Simulation summary

When Tl2UO4 (thallium uranate) [Cmce] is calculated with r²SCAN, the V/N is 19.0 Å3/atom. When LuIrSi [Pnma] is calculated with r²SCAN, the density is 12.87 g/cm³, the formation energy ΔEcp relative to the most competing phases is -86 meV per atom, the E_coh per atom is 6.56 eV per atom and the density of states at the Fermi energy is 0.28 per eV per atom. When H|Ge2Si1|H at −0.48% strain with 6×10¹² electrons per cm² is calculated with r²SCAN, the electric-field-induced band gap shift is 38 meV and the capacitive effective thickness is 1.84 nm. We ran VASP (PBEsol) on ZnTe, doped with 10^20.7 cm⁻³ Ag, grown at 1000 °C with anion share 1 and 10^−1 bar of hydrogen, annealed at 500 °C and found that its log₁₀ of the hole density in cm⁻³ is 20.54, its EA − EV is 0.0579 eV, its decimal logarithm of the compensation charge density in cm⁻³ is 18.75 and its supersaturation of the dopant is 0.0136 eV. We ran GGA-PBEsol on Rh14Cu6Sn9 [C2/m] and found that its V/N is 15.2 Å3/atom. Experiment gives PbCrO4 (monazite, monoclinic P21/n, P21/c) a band gap of 2.3 eV (optical absorption). We ran HSE on PbCrO4 (lead chromate) [I41/a] and found that its calculated minimum direct energy gap is 2.65 eV. We ran DD-r2SCANH on SiBS3 [P-3] and found that its calculated energy band gap is 3.61 eV. We ran r²SCAN on La2CuGaSi [C2/m] and found that its enthalpy of formation is -0.64 eV per atom.